Ag₄Pd₃ (Immm), (010) surface plane, 4.0 Å thick layer by r2SCAN → calculated E_gap 0.0 eV
La2Ru2GeSi (P4mm) by HSE12 → calculated E_gap 0.0 eV
Sb₃Sn (R3̄m), (101̄1) surface plane, 12.3 Å thick layer by HISS+SOC → calculated E_gap 0.0 eV
Mg₃PtRu₂Sn₃ (P6̄2m), (101̄0) surface plane, 6.5 Å thick layer by HSE06 → calculated E_gap 0.0 eV
CdMg₂Te₃ (Cc), (010) surface plane, 20.5 Å thick layer by LDA → calculated E_gap 1.8 eV
Al₂Au₂Cu₃ (C2/m) by HSE06 → calculated E_gap 0.0 eV
AgCs₂S₄V (Fddd), (010) surface plane, 17.4 Å thick layer by LDA → calculated E_gap 0.7 eV
barium hexafluoronickelate(IV), film with its surfaces parallel to the (112̄0) planes, approximately 11 Å thick, with Cl on the outermost F sites by HSE12 (remark: doubtful: the run may have ended in a false, metastable or unconverged electronic or spin state) → calculated E_gap 0.0 eV
MoSiZr (Pnma), (001) surface plane, 4.1 Å thick layer by PBEsol+DMFT → calculated E_gap 0.0 eV
Sb₅Sc₄Ti, film with its surfaces parallel to the (001) planes, ~14 Å slab cut parallel to {100} of the cubic parent structure, with La occupying the outermost Sc sites by LDA → calculated E_gap 0.0 eV
Br₆CoCs₂Sc (P3̄m1) by LDA → calculated E_gap 0.5 eV
HfCuZn (P-6m2), (11-20) surface, 10.7 Å film by r2SCAN+SOC → calculated E_gap 0.0 eV
Al₃Ti₂Zn (Cmmm), (100) surface plane, 3.8 Å thick layer by HSE12s → calculated E_gap 0.0 eV
Ag₄AlSc₅ (P4/mmm), (110) surface plane, 9.6 Å thick layer by HSE12 → calculated E_gap 0.0 eV
Hf₃S₄Se₄V (Pm) by BEEF-vdW → calculated E_gap 0.0 eV
Rh₇V₃ (C2/m), (110) surface plane, 14.5 Å thick layer by HSE06 → calculated E_gap 0.0 eV
MgMo₂Si₂ (P4/mbm), (100) surface plane, 6.6 Å thick layer by r2SCAN+SOC → calculated E_gap 0.0 eV
ordered Rb₀.₆Li₀.₄I (Immm), (010) surface plane, 6.1 Å thick layer by HISS → calculated E_gap 4.8 eV
BaGeLi₂O₄ (I4̄2m), (100) surface plane, 13.4 Å thick layer by BEEF-vdW → calculated E_gap 2.9 eV
Ta3V5Mo4Os4 (P-43m) by LDA (VWN) → calculated E_gap 0.0 eV
AlIY (C2/m) by HSE06+D3(BJ) → calculated E_gap 0.0 eV
L12 Pb₃U, (111) surface plane, 10.9 Å thick layer by r2SCAN (remark: not the ground state) → calculated E_gap 0.0 eV; vs observed: bulk Pb3U (Pm-3m): band gap = 0 eV (a metal, no gap)
OZr₂, film with its surfaces parallel to the (010) planes, approximately 8 Å thick, with Hf on the outermost Zr sites by HSE06 → calculated E_gap 0.0 eV
ordered ScP₀.₅As₀.₅ (R3̄m), (112̄0) surface plane, 3.8 Å thick layer by HSE06 → calculated E_gap 1.5 eV
La3CuO6, (110) film, about 10 Å thick (on the ordered crystal's own axes), with S for the outermost O by PBEsol → calculated E_gap 0.5 eV
Ni2SnSb (Pbcm) by HSE06 → calculated E_gap 0.0 eV
Ta4WC5 (C2/m), (100) surface, 9.0 Å film by PBEsol → calculated E_gap 0.0 eV
CuNbPt (P6̄m2), (112̄0) surface plane, 10.8 Å thick layer by LDA → calculated E_gap 0.0 eV
nickelous chloride (P6₃mc) by GW (G₀W₀@r2SCAN) → calculated E_gap 4.7 eV; vs observed: NiCl2 (phase not stated): band gap = 4.7 eV (charge-transfer gap)
Ge₄Ir₂LaSr (Amm2), (010) surface plane, 8.8 Å thick layer by PBEsol → calculated E_gap 0.0 eV
BeTe₃Zn₂ (Imm2), (100) surface plane, 10.4 Å thick layer by PBEsol+D3 → calculated E_gap 2.0 eV
Ga₃Rh₂RuSc₃ (P6̄2m), (101̄0) surface plane, 12.6 Å thick layer by r2SCAN → calculated E_gap 0.0 eV